Simulation summary

## Pt₂Ge [P6₃/mmc]
DFT (PBEsol) results
V/N: 15.3 A^3/atom

## ordered GeHf₀.₅Ti₀.₅O₃ [P4/mmm]
MACE-MPA-0 (machine-learned potential) results
V/N: 12.9 A^3/atom

## tantalum digermanide [P6₂22]
optB88-vdW results
V/N: 16.7 A^3/atom
lab value: volume = 15.79 Å³/atom (diffraction)

## ordered Ge₀.₇₅Sn₀.₂₅Se₀.₈₇₅Te₀.₁₂₅ [Pm]
DFT (PBEsol) results
V/N: 23.6 A^3/atom

## zinc aluminate [I4/mmm]
DFT (PBEsol) results
V/N: 10.4 A^3/atom
lab value: ZnAl2O4 (Fd-3m): volume = 9.44 Å³/atom (diffraction)

## ordered Hf₀.₇₅Zr₀.₂₅O₂ [I4̄2m]
DFT (PBEsol) results
V/N: 10.9 A^3/atom

## Pb₂HfSnO₆ [P4mm]
MACE-MPA-0 (machine-learned potential) results
V/N: 14.4 A^3/atom

## MgCu₃O₄ [P4̄3m], pressure: 16 GPa
CHGNet 0.3.0 (machine-learned potential) results
V/N: 10.7 A^3/atom

## NbMoPt₆ [P6̄m2]
DFT (PBEsol) results
V/N: 15.2 A^3/atom

## ordered Mg₀.₅Zn₀.₅O [P3m1], under biaxial strain of +1% in the (0001) plane
PET-MAD-S 1.6 (machine-learned potential) results
V/N: 11.9 A^3/atom

## CdMnTe₂ [Pmn2₁]
DFT (PBE) results
remark: not the ground state
V/N: 33.8 A^3/atom

## BaSi2 [I4/mmm]
PET-OMat-S (machine-learned potential) results
V/N: 24.3 A^3/atom
lab value: BaSi2 (P-3m1): volume = 25.20 Å³/atom (diffraction)

## Ti₃Bi [P6₃/mmc], under biaxial strain of +1% in the (0001) plane
DFT (PBE) results
V/N: 19.1 A^3/atom

## rhombohedral cesium germanium chloride, under biaxial strain of +1.5% in the (0001) plane
DFT (PBE) results
V/N: 34.1 A^3/atom

## ordered In₀.₅Al₀.₅N [P6̄m2]
r2SCAN meta-GGA results
V/N: 12.6 A^3/atom

## CdHgS2 [P-4m2], -2.25% biaxial strain in the (001) plane
r2SCAN meta-GGA results
V/N: 25.5 A^3/atom